Calculated properties

Q: What does r2SCAN give for Li2GeMoS6 (space group R-3)?
A: The energy of formation is -0.55 eV/atom.

Task: estimate the r2SCAN result for Cs2SnBr6 (cesium hexabromostannate) (space group Fm-3m) (in the Cs2SnI6 lattice).
Answer: theoretical band gap 2.22 eV

Task: estimate the PBE result for CsCaClI2 (space group P4/mmm).
Answer: density 3.581 g/cm³, mean distance to the nearest neighbour 3.168 Å, lattice constant a 6.312 Å, lattice constant c 5.379 Å and mean distance from the Ca site to its 6 nearest neighbours 3.001 Å

Q: What does PBE+D3(BJ) give for NbAs2 (niobium diarsenide) (space group I4/mmm) (in the WAs2 lattice)?
A: The theoretical band gap is 0.00 eV.
In the lab, unstrained NbAs2 (C2/m) shows a band gap of 0 eV (a metal, no gap).

Q: What does PBE give for CaHfAg2Sn4 (space group P4/mmm) (-1.5% [110] uniaxial strain)?
A: The volume is 23.2 Å³/atom.

Q: What does rev-vdW-DF2 give for Ge2SbAsTe5 (space group P3m1) ((0001) biaxial strain, ε = -0.8%) (remark: doubtful: the gap is so narrow that the bands may be crossed or inverted)?
A: The theoretical smallest direct gap is 0.264 eV.

Task: estimate the r2SCAN result for AgCuAl (space group P3m1) (remark: without LO-TO splitting).
Answer: top optical phonon 292 cm-1

Task: estimate the r2SCAN result for CdSn5S6 (space group Pm) ((010) biaxial strain, ε = -1.5%).
Answer: hole mass (harmonic mean over directions) 0.283 m_e

Task: estimate the PBEsol result for ZnGeN2 (zinc germanium nitride) (space group R3m).
Answer: lattice constant a 3.183 Å, lattice constant c 15.76 Å, density 5.982 g/cm³ and mean distance to the nearest neighbour 1.873 Å

Task: estimate the LDA result for Al2PdAu (space group Fm-3m) (remark: without LO-TO splitting).
Answer: top optical phonon 267 cm-1

Q: What does TPSS give for CaZrAs2 (space group R-3m)?
A: The volume is 23.1 Å³/atom.

Task: estimate the PBE result for SnSi7 (space group P-43m) (in the GeSi7 lattice).
Answer: mean distance to the nearest neighbour 2.364 Å and mean distance from the Sn site to its 4 nearest neighbours 2.500 Å

Task: estimate the RPBE result for CaAl2HfO6 (space group P4/mmm) (in the SrAl2HfO6 lattice).
Answer: theoretical smallest direct gap 2.892 eV

Q: What does r2SCAN give for Mg3SeTe2 (space group Imm2)?
A: The lattice constant a is 4.446 Å, the lattice constant b is 13.35 Å, the lattice constant c is 6.267 Å, the density is 3.634 g/cm³, the mean distance to the nearest neighbour is 2.653 Å and the shortest distance from Te to its first shell of neighbours is 2.778 Å.

Q: What does PBE+D3(BJ) give for Al2SeTe2 (space group R-3m)?
A: The density is 5.235 g/cm³, the mean distance to the nearest neighbour is 2.692 Å, the lattice constant a is 3.849 Å, the lattice constant c is 28.79 Å and the mean distance from the Al site to its 6 nearest neighbours is 2.729 Å.

Task: estimate the LDA result for Ge3Si7 (space group R3m) (in the Sn3Si7 lattice).
Answer: theoretical smallest direct gap 0.519 eV

Q: What does PBEsol give for In3AlN4 (space group Pc) ((001) biaxial strain, ε = +1%)?
A: The energy relative to the unstrained cell is 2.096 meV/atom and the mean in-plane stress, positive in tension is 2.609 GPa.

Q: What does PBEsol give for hexagonal molybdenum phosphide ((0001) biaxial strain, ε = +3.6%)?
A: The volume is 14.8 Å³/atom.
When unstrained MoP (P-6m2) is measured, the volume is 14.35 Å³/atom (diffraction).

Q: What does PBE give for K3NbO8 (space group I-42m)?
A: The lattice constant a is 6.899 Å, the lattice constant c is 8.067 Å, the density is 2.925 g/cm³ and the mean distance to the nearest neighbour is 1.859 Å.
Measurements on it find a = 6.803 Å (powder X-ray diffraction).

Task: estimate the PBE result for InAlO3 (space group Cc) (-1.5% [010] uniaxial strain).
Answer: volume 15.4 Å³/atom

Task: estimate the PBEsol result for NaTiNBr (space group R3m) (remark: doubtful).
Answer: density of states within about 0.2 eV of the Fermi level 0.364 states/eV per atom and spin polarisation near the Fermi level 36.14 %

Q: What does PET-MAD-S 1.6 (machine-learned potential) give for Ba2HfTaO6 (space group P4/mmm) (-1.2% uniaxial strain along [001])?
A: The energy relative to the unstrained cell is 2.177 meV/atom and the uniaxial stress, positive in tension is -4.117 GPa.

Task: estimate the PBE result for Mg2SiO4 (space group I4/mmm) (at 10 GPa).
Answer: change in volume -4.828 %

Q: What does LDA give for Mo3WS8 (space group Pmm2) (remark: doubtful)?
A: The mean electron mass is 0.68 m_e.

Q: What does PET-OMat-S (machine-learned potential) give for ZrTi2Cr2N5 (space group R3m)?
A: The shear modulus (Hill average) is 144.4 GPa, the Young's modulus (Hill average) is 359.6 GPa, the elastic constant C11 is 457.4 GPa, the elastic constant C12 is 162.5 GPa, the elastic constant C13 is 138.2 GPa and the elastic constant C33 is 345.4 GPa.

Q: What does HSEsol give for Ba2ZrTiO6 (space group P4/mmm) (under uniaxial strain of -3% in the [110] direction, other dimensions fixed)?
A: The theoretical band gap is 3.72 eV.
Experiment gives unstrained Ba2ZrTiO6 (alloy, Pm-3m) a band gap of 3.3 eV (diffuse reflectance).

Task: estimate the MACE-MPA-0 (machine-learned potential) result for InCuSc2O4 (space group P-6m2).
Answer: volume 13.8 Å³/atom

Q: What does optB88-vdW give for CdGeS2 (space group I4/mcm) ((001) biaxial strain, ε = +2.4%)?
A: The density of states at the Fermi level is 0.394 states/eV per atom, the energy relative to the unstrained cell is 2.360 meV/atom and the mean in-plane stress, positive in tension is 0.568 GPa.

Q: What does WC give for PdIn (space group Pm-3m) (+3% biaxial strain in the (001) plane) (remark: without LO-TO splitting)?
A: The top optical phonon is 143 cm-1.

Q: What does r2SCAN give for WO3 (space group Pbca)?
A: The lattice constant b is 7.698 Å, the lattice constant c is 7.657 Å and the density is 7.021 g/cm³.
In the lab, WO3 (P21/c) shows a density of 7.16 g/cm³ (specific gravity).

Q: What does PBEsol give for LiMg2Pt (space group Fm-3m) ((001)-plane biaxial strain: +1%, cell clamped out of plane)?
A: The lowest optical phonon at the zone centre (negative if imaginary) is 154.2 cm⁻¹.

Q: What does PBEsol give for PdAl2 (space group Fm-3m)?
A: The volume is 17.2 Å³/atom.